Simulation summary

a-InGaZnO4 obtained at a quenching rate of 3 K ps⁻¹, Ga atom (bonded to 4 O; 3.74 Å from the defect) at an O vacancy holding two H (charge 0; as two H on metals; the missing O was bonded to 3 In and 1 Zn; nearest metals Zn at 1.9 Å, In at 2.2 Å, In at 2.2 Å, In at 2.3 Å and Ga at 3.1 Å) by HSE06 on r2SCAN geometries (remark: such values missed their lab check; a learned potential made the glass) → ⁷¹Ga quadrupolar coupling constant C_Q 15.1 MHz
H loss from adsorbed CH2NCH to give CH2NC* and H* on β-Mo2N(001) with Mo/N termination by RPBE//rev-vdW-DF2 (remark: not checked against measurements; the program warned about an electronic state) → reaction energy with each species adsorbed separately 0.22 eV
zircon-type hafnium(IV) silicate, P on the Si site, charge +1, atom: Hf with 8 O at 2.10 to 2.35 Å, 3.0 Å from the defect by HSE06 ΔSCF on r2SCAN geometries (remark: such values missed their lab check, which had only other elements; the frozen core may make Hf's shifts 10 to 20% too large) → Hf 4f BE shift vs. pristine crystal 0.48 eV
carbon (space group Fd-3m), 1/2[1-10](111) slip, on the shuffle plane, slip plane stretched equibiaxially by 2% by r²SCAN (remark: not checked against measurements) → unstable stacking energy, atoms relaxed only perpendicular to the fault plane 8915 mJ/m², u_max/u_slip on the γ-line, with relaxation only perpendicular to the slip plane 0.5, theoretical shear strength from the maximum slope of the γ-surface slip path, with relaxation only perpendicular to the slip plane 129.98 GPa
AlIr (space group Pm-3m), freestanding 1.12 nm thick membrane with (111) surface orientation, made, 13 atomic planes, both outermost planes Al, [10-1] transport at 300 K, from projections onto atom-centered spheres by r²SCAN → proportion of the total ballistic conductance G_bal in atomic plane 7 from the top (a plane of aluminum) 1.0 %
α-quartz SiO2(0001) with 9.7 geminal silanols per nm², ordered monolayer of the aminosilane C16H34F3NSi (O-H* + R-SiMe2(NMe2) → O-SiMe2R* + HNMe2, R = 12,12,12-trifluorododecyl), 1.95 molecules per nm², 2 per cell by r2SCAN+rVV10 on rev-vdW-DF2 geometries (remark: this kind of calculation missed its lab check; such changes were mostly too negative) → change in work function after coating, taken as the vacuum-level step with band bending neglected -0.10 eV
non-crystalline In-Zn oxide of metal composition In:Zn = 1:1, O atom (bonded to 4 In; 3.83 Å from the defect) at interstitial H (charge +1; as a hydroxyl; nearest metals Zn at 2.4 Å, Zn at 2.6 Å, In at 2.6 Å, In at 2.8 Å and In at 3.0 Å) by r²SCAN (remark: not checked against measurements; a learned potential made the glass; without the cell's charged background, about 0.2 eV higher per unit of positive charge; with the core hole its sign may differ) → initial-state chemical shift of the O 1s binding energy from its mean in the defect-free film -0.17 eV, initial-state O 1s core-level binding energy shift relative to the same atom in the defect-free structure 0.36 eV
gas-phase reaction Ti(iBu)(NMe2)3 → TiH(NMe2)3 + Me2C=CH2 by PBE0-D3(BJ) (remark: not checked against measurements) → ΔH_rxn at 298 K 111.9 kJ mol⁻¹, molar reaction entropy Δ_rS_m at 298 K and 1 bar 173 J/(mol K)
θ-aluminum(III) oxide (space group C2/m), N on the O site complexed with F on the O site, lowest-energy configuration for each charge state by HSE (remark: not checked against measurements) → CTL (0/-2) referenced to the valence band edge, cell volume changed hydrostatically by -1.5% 6.522 eV, CTL (0/-2) referenced to the valence band edge, cell volume changed hydrostatically by +1.5% 6.422 eV, CTL (0/-2) referenced to the valence band edge, -2% in-plane biaxial strain on (001) 6.589 eV, ε(0/-2) − E_VBM under [100] uniaxial stress at -1% strain 6.493 eV, ε(0/-2) − E_VBM under [100] uniaxial stress at +1% strain 6.455 eV
borophosphosilicate glass (Si28B6P4O75, B:P:Si = 3:2:14), reaction Si-O + H2 → Si-H + H-O of one molecule with one Si-O bond, site selected as typical, Si–O distance 1.61 Å, first shell of 4 O for the attacked Si and 2 Si for the leaving O, Si–O–Si = 137° by r2SCAN+rVV10 (remark: this method missed its lab check on reaction energies; the glass is a bond-switching model) → overall reaction energy from the free gas molecule and guest-free glass to the product (negative if downhill) 1.39 eV
hydrogenated amorphous silicon carbon nitride (SiCN:H) with 21 at.% H (model composition Si46N32C26H28), one CO2 molecule, most favorable site in one cell, center to nearest glass atom 2.24 Å before insertion, shortest contact after insertion 2.27 Å for O–H by r2SCAN on r2SCAN+rVV10 geometries (remark: not checked against measurements; the glass is a bond-switching model; bonds of the glass change; for the intact gas, which may also react with the glass; counted from a lower form of the glass) → E_sol (vs. free gas, < 0 if bound) -0.07 eV
parallel bilayer of boron phosphide on WS2 midway between AbA Bc and AbA Ca stacking, stacking sequence read from the bottom up, capital letters denote anions, lattice-matched by strain by optB86b-vdW (remark: not checked against measurements) → electrostatic potential difference (vacuum above minus vacuum below) 156.0 mV
dangling bond of Si3≡Si• type near the Si(001)/HfO2 interface, 0.7 Å into the Si from interface 2, the lower (001) face of Si against HfO2, total charge 0, reaction: Si• + NH3 → Si-NH2 + H by HISS + transition-state theory with a kT/h prefactor (remark: one path at one site in one model; the released atom ends up bonded, not free; more than one step, with one saddle converged; not checked against measurements) → log10 k_f (k_f in s⁻¹, ZPE-corrected) at 125 °C 1.3, log10 k_f (k_f in s⁻¹, ZPE-corrected) at 400 °C 6.3, log10 k_r (s⁻¹, ZPE-corrected, T = 125 °C) -1.7, log10 k_r (s⁻¹, ZPE-corrected, T = 400 °C) 4.5
clean Mo(110), surface Mo atom (bonded to H and 10 Mo, and to C of the adsorbate; level with the adsorbate-free surface's top heavy atom) beside intact adsorbed CoCp2, adsorbed at a surface density of 0.89 × 10¹⁴ per cm² by r2SCAN+rVV10 (remark: partly dissociated, with a bond stretched by over 18%) → molybdenum–hydrogen bond length 1.95 Å, shortest Mo-Mo bond distance 2.67 Å, largest bond length d(Mo–Mo) 3.15 Å, Mo–C(ads) bond length 2.25 Å
clean Ir(111), surface Ir atom (bonded to 9 Ir, and to F of the adsorbate; level with the adsorbate-free surface's top heavy atom; one of 3 alike) beside the adsorbed product of the step MoF6 → MoF5* + F*, adsorbed at a surface density of 0.98 × 10¹⁴ per cm² by PBEsol ΔSCF on r2SCAN+rVV10 geometries (remark: its lab check passed, but had no case like this; the product may have lower forms) → Ir 4f7/2 binding energy (referenced to the Fermi level, calibrated to one measured line) 60.70 eV, ΔE_B(Ir 4f7/2) relative to the substrate line -0.11 eV
OH adlayer on the Al-terminated Al3Ta (110) facet, simulation cell of 1.4 nm² in the surface plane by RPBE//rev-vdW-DF2 (remark: not checked against measurements; the surface itself rearranges; at best metastable in rev-vdW-DF2; lies above a mixture of thinner and denser layers in rev-vdW-DF2; may be far too high, as forms that rebuild the surface were set aside) → E_form per adsorbate (mean, 17.2 nm⁻², reference states H2O(g), H2(g)) -0.70 eV
α-Si3N4 (space group P31c), interstitial C, with the pure elements as reservoirs by HSE (remark: a lower state may be missing; not checked against measurements) → defect formation energy at the valence band maximum (q = -2) 12.63 eV
gaseous Nb(vinyl)F4, name: tetrafluoro(vinyl)niobium by ωB97X-D3(BJ) → max. bond angle F-Nb-F 172 °
one Ir atom on free-standing monolayer 1H-WSe2 with O in place of one Se of the upper face by HSE06+rVV10 on r2SCAN+rVV10 geometries (remark: the same calculation in r2SCAN+rVV10 missed its lab check) → binding strength at the deepest site, measured from the isolated atom (positive if bound) 2.95 eV, ΔE_min (ref. adatom on pristine sheet) -0.44 eV
solid Cu(C15H21N2)2 (C15H21N2 has SMILES CN=C(C=C(C)[N-]CC(C)C)c1ccccc1), molecular crystal, space group C2/c, 2 formula units per primitive cell by PBE0-D4//rev-vdW-DF2 (remark: the same calculation in rev-vdW-DF2 missed its lab check on differences between like compounds) → ΔE_sub (static, no vibrations) 157.1 kJ mol⁻¹, molar enthalpy of sublimation at T = 298 K 150.5 kJ mol⁻¹, D4 London dispersion contribution to the sublimation energy (no vibrations) 190.2 kJ mol⁻¹
gallium monoarsenide (space group F-43m), Te_As at the Ga core of the 90° Shockley partial dislocation, Burgers vector 1/6⟨112⟩, line along ⟨110⟩, glide plane (111), core structure: glide set, with the double-period reconstruction, one defect per 16.0 Å of line by HSE06 on r2SCAN geometries (remark: the same calculation in r2SCAN missed its lab check in Si; includes the potential of a charged line, which depends on the cell) → defect–dislocation binding energy at E_F = E_V + 0.45 eV, positive for attraction 0.58 eV, defect–dislocation binding energy at E_F = E_V + 1.19 eV, positive for attraction 0.58 eV
MgAl2O4 spinel (space group Fd-3m), interstitial Na by DD-RSH-CAM → closest sodium–oxygen distance, charge state +1 2.00 Å
O vacancy with 2 added H near the a-SiO2/a-InGaZnO4 interface (model 2), a-InGaZnO4 side of interface 1, d = 1.2 Å by HSE (remark: one site in one model; the defect moves or rebonds away from this site; a nearby site is lower; a lower structure may be missing; the passivant doesn't stay bonded at the defect; an unsure charge correction; not checked against measurements) → passivation energy with respect to molecular H2 for E_F at midgap of amorphous InGaZnO4 (exothermic < 0) -3.65 eV
Lu6Ni2Sn (space group Immm), axes a < b < c by r²SCAN → cell length a 9.125 Å, unit-cell parameter b 9.364 Å, c-axis lattice parameter 9.830 Å [experimental value: a = 9.141, b = 9.279, c = 9.71 Å (diffraction, on the paper's own axes)]
surface reaction CH3C(CH3)NH(a) → CH3C(CH3)N(a) + H(a) on the N termination of ε-TaN(10-11) by rev-vdW-DF2 (remark: this method missed its lab check) → activation energy from the adsorbed reactant 1.47 eV, transition-state energy referenced to the vapour-phase reactant -1.52 eV
an O vacancy in amorphous In-Zn oxide (In:Zn = 1:3), Fermi level at the conduction band minimum, against ½O2 by r²SCAN (remark: a learned potential made the glass; not checked against measurements) → standard deviation among samples of the sum E_f(most stable site) + long-range E_m, charge +2 0.30 eV
zircon-type ZrSiO4, Sb on the Zr site by r²SCAN → Bader charge of the Sb atom in charge state +1 3.15 e, Bader charge of the Sb atom in charge state -1 2.17 e
electron-impact ion-pair formation from gas-phase Rh(C2H4) giving C2H4⁺ + Rh⁻ by PBE0-D3(BJ)//ωB97X-D3(BJ) (remark: not checked against measurements; an atom's spin-orbit lowering may be too small) → thermodynamic threshold (T = 0 K) 11.09 eV
a-HfO2 (6.7 OH/nm²), reaction MoO2Cl2 → MoO2Cl* + Cl* at a full inhibitor layer of ethanol (bound by EtOH + OH* → C2H5O* + H2O; 5.9 per nm²), 1.19 nm² supercell, gas pressure 10 Pa by transition-state theory on HSE06-D3(BJ)//r2SCAN+rVV10 (remark: not checked against measurements; one patch of a glass that a learned potential made; the product can fall back, so it assumes a further step that takes 1 s; with estimated vibrations) → log10 of the net rate per site in s⁻¹ at 250 °C, for this reaction in the absence of competing ones -16.9, log10 of the net rate per site in s⁻¹ at 400 °C, for this reaction in the absence of competing ones -16.2, log10 of the net rate per site in s⁻¹ at 550 °C, for this reaction in the absence of competing ones -15.8
cyclo-C(CH2CH3)CH2CH2CHCH adsorbed on the Al/Ni-terminated NiAl(110) surface by rev-vdW-DF2 → shortest adsorbate-to-substrate C–Al bond distance 2.11 Å, length of the longest C-C bond within the adsorbed species 1.54 Å
reaction Ru(C6H6)(tmm)(g) + 4 O2(g) → Ru(s) + C6H6(g) + 4 CO2(g) + 3 H2(g), tmm: trimethylenemethane by ωB97M(2) with measured sublimation enthalpies (remark: the same calculation in ωB97M-V missed its lab check) → reaction enthalpy ΔH at T = 298 K -17.74 eV
interstitial sulfur just below the silicon-terminated (112) surface of tetragonal MoSi2, energetically most favourable site 2.15–4.3 Å into the slab, at 1.2 S atoms per square nanometre by BEEF-vdW on rescaled rev-vdW-DF2 geometries (remark: the same calculation in rev-vdW-DF2 missed its lab check on pure metals; metastable, as a structure with a displaced host atom lies over 1 eV lower) → S incorporation energy referenced to gaseous H2S minus H2 (negative means exothermic) 5.40 eV, energy referenced to sulfur adsorbed on the surface 6.65 eV